formula	symmetry	functional	remark	volume [Å³ per atom]	measured
MnTe	P4/nmm	rVV10	not the ground state	23	MnTe (P63/mmc): volume = 25.25 Å³/atom (diffraction)